Simulation summary

At the PW91 level, the (11-20) surface of AlBN2 (R3m) (5.7 Å film) shows an ionization potential (IP) of 5.34 eV. At the DFT (PBEsol) level, 3C-gallium monophosphide shows an electron effective mass of 0.31 m_e. Experiment gives GaP (F-43m) an electron mass of 0.25 m_e (n-type, cyclotron mass, B along [100], pulsed-field cyclotron resonance). At the PET-OMat-S (machine-learned potential) level, galena (lead sulphide) (Fm-3m) shows a volume per atom of 27.0 Å³ per atom. When PbS (Fm-3m) is measured, the volume is 25.86 Å³/atom (120 K, diffraction). At the PBE+D3 level, a neutral Ga vacancy in tetragonal Ag2InGaSe4 (I-4) (32-atom cell) shows a theoretical widest DOS gap near the Fermi level EF of 0.462 eV and a theoretical highest occupied to lowest unoccupied eigenvalue gap of 0.000 eV. Measurements on undoped AgGa0.5In0.5Se2 (alloy, I-42d) find a band gap of 1.4 eV (optical transmission edge). According to DFT-LDA, cubic Li2AuGa(110) (F-43m) (8.7 Å film) has a D(E) averaged from about 0.2 eV below to about 0.2 eV above EF of 0.292 states/eV per atom. According to PET-OMat-S (machine-learned potential), trigonal Zn4S3Te(11-20) (P3m1) (7.8 Å film) has a surface energy σ of 0.21 J/m². At the PET-MAD-S 1.6 (machine-learned potential) level, tetragonal Cs2NaAgF6 (I4/mmm) shows a volume per atom of 17.7 Å³ per atom. At the DFT (PBEsol) level, the (001) surface of pyrite-type PtP2 (Pa-3) (5.7 Å film) shows an ionization potential (IP) of 5.43 eV.